First-principles data

* cubic NiAl2 [Fm-3m, #225]: PBEsol N(E) within ~0.4 eV of E_F 0.451 states/eV per atom, ω_max(Γ) of the simulation cell 335.5 1/cm
* tetragonal strontium thioaluminate (SrAl2S4) [I422, #97], (110) biaxial strain, ε = -0.8%: r2SCAN E_strain 0.960 meV/atom, mean in-plane stress σ_∥ (positive = tensile) -0.826 GPa
* rhombohedral Ag3AuSe2 [R32, #155]: PBEsol volume per atom 21.3 Å³ per atom [experiment: Ag3AuSe2 (I4132): volume 20.52 Å³/atom (diffraction)]
* beta-cristobalite aluminum orthophosphate: PBEsol volume per atom 17.7 Å³ per atom [experiment: AlPO4 (P3221): volume 12.88 Å³/atom (298 K, diffraction)]
* monoclinic HfSnSe4 [P2/m, #10]: r2SCAN (remark: doubtful: it includes the strain energy of another functional's geometry) heat of formation -0.94 eV/atom
* orthorhombic RbLiNa2SeS [Imm2, #44]: r2SCAN electron band mass 0.32 m_e
* tetragonal SrCuAsF [P4/nmm, #129], +3.38% shear, axes [100] and [001]: WC N(E) within ~0.2 eV of E_F 0.384 states/eV per atom
* orthorhombic ZnGa2SnN4 [Pmm2, #25]: PET-OMat-S (machine-learned potential) isotropic shear modulus μ (Hill approximation) 81.70 GPa, E_VRH 205.4 GPa, Poisson's ratio (Hill) 0.257, isotropic aggregate V_P 6.393 km/s, polycrystalline shear wave velocity 3.654 km/s, Debye temperature from elastic wave velocities 515.8 K
* Rb2KIrCl6 [I4/m]: r2SCAN computed direct band gap 2.418 eV
* hexagonal NaBC [P63/mmc, #194]: r2SCAN computed band gap E_g 1.37 eV
* hexagonal TaCu [P-6m2, #187], with the lattice vectors of TaAl: PBEsol N(E) within ~0.2 eV of E_F 0.667 states/eV per atom, Fermi-surface average of v_F 4.042 10⁵ m/s, direction-averaged Drude plasma frequency 4.482 eV, basal-plane Drude plasma energy ħω_p 4.548 eV, intraband plasma energy for polarisation parallel to the c axis 4.346 eV, ⟨ρλ⟩ (orientational average) 11.65 10⁻¹⁶ Ω m²
* orthorhombic K2NaIBr2 [Immm, #71]: r2SCAN heat of formation -1.90 eV/atom
* monoclinic Nb3Si5As [C2, #5]: MS1 heat of formation -0.41 eV/atom
* cubic Mn2CoAl [F-43m, #216], under uniaxial strain of +0.5% in the [001] direction: WC computed band gap E_g 0.00 eV
* RbAgNa2SeS [Imm2], on the lattice of RbKNa2SeS: r2SCAN lowest Γ-point phonon frequency excluding acoustic modes (imaginary reported as negative) -65.81 1/cm
* trigonal Pd3Ge2 [P-3m1, #164]: PBEsol lowest Γ-point phonon frequency excluding acoustic modes (imaginary reported as negative) 69.82 1/cm